DFT results

At the r2SCAN+rVV10 level, Th2CoN3 (space group Immm) shows a formation enthalpy of -1.50 eV/atom.

According to DFT-PBEsol, BaTa2O11As2 (space group R32) has a theoretical density of 5.86 g/cm³.

At the DFT-r2SCAN level, the (105) AlPrSi surface (space group I41md) shows a surface energy σ of 1.24 J m-2.

At the PET-MAD, on a structure that it relaxed and DFT didn't level, the (101) alpha-Pt2Si surface shows an oxygen adatom adsorption energy Ead predicted by an ML potential on its own relaxed structure of 0.60 eV, a CO adsorption energy from relaxation with a machine-learned potential of -1.53 eV and an oxygen adsorption energy minus CO adsorption energy, relaxed and evaluated with a machine-learning interatomic potential of 2.13 eV.

According to DFT-r2SCAN, V2InCs3O8 (space group P-3m1) has a theoretical density of 4.81 g/cm³, a ΔE vs. competing phases of 3 meV/atom and a cohesive energy of 5.00 eV/atom.

At the DFT-r2SCAN level, the (311) MgCu2-type V2Zr surface shows a surface energy σ of 1.92 J m-2.

According to r2SCAN+rVV10, AgSb2Te4 (space group R-3m) has a theoretical density of 6.84 g/cm³, a ΔE vs. competing phases of -1 meV/atom, a cohesive energy of 2.80 eV/atom and an electronic DOS g(EF) of 0.41 per eV per atom.

According to r2SCAN+rVV10, InLuBaTe4 (space group Pnma) has a net magnetization of 0.00 Bohr magnetons per atom.

According to DFT-r2SCAN, nitratine (NaNO3) has a cell volume per atom of 12.1 Å³/atom. In experiments on it, the volume is 12.28 Å³/atom (diffraction).

According to DFT-PBEsol, HgZr3 (space group Pm-3m) has a formation enthalpy of -0.22 eV/atom.

At the VASP (PBE) level, 9 µm of 2H-BN, doped to 2e15 cm⁻³ (remark: an upper limit) shows a log10 of the tunneling current density at breakdown of -20 A/cm².

At the DFT-PBE level, Mo3KSe3 (space group P63/m) shows a theoretical density of 5.53 g/cm³, a ΔE vs. competing phases of -89 meV/atom and a cohesive energy of 4.68 eV/atom.

According to DFT-r2SCAN, FeMnTaSi (space group F-43m) has a net magnetization of 0.00 Bohr magnetons per atom.

According to DFT-r2SCAN, W2Os2Ir (space group Cmcm) has a formation enthalpy of -0.09 eV/atom.

At the DFT-r2SCAN level, InNaK2O3 (space group Cmme) shows a cell volume per atom of 18.3 Å³/atom.

According to DFT-r2SCAN, IrSi2 (space group P4/mmm) has a largest atom-resolved magnetic moment of 0.34 μB, a magnetic polarization J of 0.12 T, an absolute DOS spin polarization at EF of 44 % and an energy of the lowest non-ferromagnetic order relative to the ferromagnetic state of 8 meV per magnetic atom.